Computed values

Ba3ZrHf2O9 [P4/mmm], -0.5% biaxial strain in the (001) plane
functional: DFT (PBEsol)
volume: 14.3 Å^3/atom

chalcopyrite CuInSe2 [I-42d], at 0.5 GPa
functional: DFT (PBE)
volume: 25.2 Å^3/atom
experiment: CuInSe2 (I-42d) at ambient pressure: volume 24.26 Å³/atom (diffraction)

tungsten digermanide [I4/mmm, tetragonal]
functional: PET-OMAD-S (machine-learned potential)
volume: 14.9 Å^3/atom

RuNiSi4 [R-3m, rhombohedral]
functional: DFT (PBE)
volume: 14.3 Å^3/atom

TaWN2 [P3m1, trigonal]
functional: PET-MAD-S 1.6 (machine-learned potential)
volume: 12.4 Å^3/atom

Y3In4AlN8 [C222, orthorhombic], +4.5% uniaxial strain along [100]
functional: MACE-MPA-0+D3(BJ) (machine-learned potential)
volume: 13.2 Å^3/atom

HfW2Mo3C6 [P3m1, trigonal]
functional: MACE-MPA-0 (machine-learned potential)
volume: 10.7 Å^3/atom

ordered HgS0.6Se0.4 [Cm, monoclinic]
functional: PET-OMat-S (machine-learned potential)
volume: 28.5 Å^3/atom

Zn2SnSiO6 [R3], -2.4% biaxial strain in the (0001) plane
functional: rigid-ion Morse (force field)
volume: 9.8 Å^3/atom

Sc2PbHfO6 [R-3], at 3 GPa
functional: SevenNet-l3i5+D3(BJ) (machine-learned potential)
volume: 14.0 Å^3/atom

Cd4BeSe2Te3 [Imm2, orthorhombic]
functional: PET-OMAD-S (machine-learned potential)
volume: 29.2 Å^3/atom

ZrTi3O8 [P-4m2], at 16 GPa
functional: DFT-LDA
volume: 10.9 Å^3/atom